Computed values

compound & space group & system & functional & volume [Å³ per atom] & experimental value \\
\hline
CaPd3PbS2 & R-3m, No. 166 & - & DFT-r2SCAN & 20.8 & - \\
YGaAl & P-6m2 & - & r2SCAN+rVV10 & 21.2 & - \\
LiFeP & P4/nmm, No. 129 & - & DFT-r2SCAN & 14.0 & - \\
MnBr2 & I-42d, No. 122 & - & r2SCAN+U & 33.1 & - \\
InOI & Pmmn, No. 59 & - & r2SCAN+rVV10 & 24.1 & - \\
Ca2AuIn & Fm-3m, No. 225 & - & DFT-PBE & 26.4 & - \\
HfTiCCl2 & P21/m & - & DFT-PBEsol & 17.2 & - \\
YTe5 & P4/nmm, No. 129 & - & r2SCAN+rVV10 & 31.9 & - \\
Hf2ZnB2 & P-6m2, No. 187 & - & DFT-r2SCAN & 13.8 & - \\
RbCd3V3O11 & P21/c & - & DFT-r2SCAN & 14.2 & volume = 14.22 Å³/atom (diffraction) \\
KNa4(CN2)2(N3) & C2/m, No. 12 & - & DFT-r2SCAN & 13.5 & - \\
K2RhC6Sb2 & P-3m1 & - & r2SCAN+rVV10 & 18.0 & - \\
CaHg2TiCl6 & Fm-3m, No. 225 & - & r2SCAN+rVV10 & 26.1 & - \\
Sn3O4 & Aea2 & - & DFT-r2SCAN & 16.8 & - \\
RhPb & P6/mmm, No. 191 & - & DFT-r2SCAN & 21.0 & volume = 20.61 Å³/atom (diffraction) \\
Y2TcH6 & Fm-3m & no spin & DFT-r2SCAN & 10.0 & - \\
CdHTeF & P6cc, No. 184 & - & DFT-r2SCAN & 22.8 & - \\
BaSrBe2Si2 & P-6m2, No. 187 & - & DFT-r2SCAN & 22.9 & - \\
CsZnCl3 & R3m & - & DFT-r2SCAN & 30.1 & - \\
Ba2LaVO6 & Cmc21, No. 36 & - & DFT-PBEsol & 17.9 & - \\
CuAu2Sn3Sb3 & R3m, No. 160 & - & DFT-r2SCAN & 24.3 & - \\
SrAsBr & P21/m, No. 11 & - & r2SCAN+rVV10 & 26.8 & - \\
Cd2ZrF8·6H2O & C2/c, No. 15 & - & r2SCAN+rVV10 & 9.4 & - \\
Pd2GeSiSe2 & Pc & - & r2SCAN+rVV10 & 18.1 & - \\
Ni3In2S2 & R-3m & - & r2SCAN+rVV10 & 15.8 & - \\
Li4BaZn4 & P-3m1, No. 164 & - & DFT-PBEsol & 19.7 & - \\
NaBeSb & P63/mmc & - & r2SCAN+rVV10 & 22.7 & volume = 23.10 Å³/atom (diffraction) \\
LiOsAl2 & P4/mmm, No. 123 & - & DFT-PBEsol & 13.9 & - \\
K2Ag3Cl & P321, No. 150 & - & vdW-DF3-opt2 & 30.7 & - \\
Ga2AsSeI & Pmn21, No. 31 & - & rev-vdW-DF2 & 28.1 & - \\
KAg6BiO8 & Pm-3, No. 200 & - & DFT-r2SCAN & 13.9 & - \\
K2NaCu3P2 & R-3m & - & DFT-r2SCAN & 22.3 & - \\